We ran DFT-PBEsol on tetragonal MgHgZn2Se4 (P-4m2, No. 115) ((001) plane strained biaxially by -1.5%) and found that its V/N is 25 Å^3/atom.
When cubic Li2PtH6 (Fm-3m, No. 225) is calculated with CHGNet 0.3.0 (machine-learned potential), the V/N is 8 Å^3/atom.
We ran DFT-r2SCAN on hexagonal CsNdS2 (P63/mmc, No. 194) ((0001) plane strained biaxially by -3%) and found that its V/N is 30 Å^3/atom.
When tetragonal Ga5NAs4 (I-4, No. 82) is calculated with HISS, the V/N is 20 Å^3/atom.
In experiments on BaTiO3 (R3m), the volume is 12.83 Å³/atom (diffraction). When rhombohedral BaTiO3 is calculated with DFT-r2SCAN, the V/N is 13 Å^3/atom.
When tetragonal SrAu2Al2 (I4/mmm, No. 139) is calculated with optPBE-vdW, the V/N is 22 Å^3/atom.
When Sr2GeO4 (P21/m) is calculated with MS-B86bl, the V/N is 16 Å^3/atom.
When cubic TiAuIn (F-43m, No. 216) ((001) plane strained biaxially by +1%) is calculated with WC, the V/N is 21 Å^3/atom.
We ran optB86b-vdW on tetragonal Sr2CuO4 (I4/mmm, No. 139) (under 16 GPa pressure) and found that its V/N is 12 Å^3/atom.
We ran DFT-PBEsol on orthorhombic Zr2Co2Au (Immm, No. 71) and found that its V/N is 16 Å^3/atom.
When triclinic LiO8 (P-1, No. 2) is calculated with HSE06+D3(BJ), the V/N is 10 Å^3/atom.
When tetragonal NaPtPS4 (I4/mcm, No. 140) is calculated with DFT-PBEsol, the V/N is 23 Å^3/atom.